[HSEsol] B2 ScAg (Pm-3m, no. 221): unit cell dimension a = 3.395 angstrom [expt.: a = 3.412 Å (experimental lattice constant quoted from earlier work)]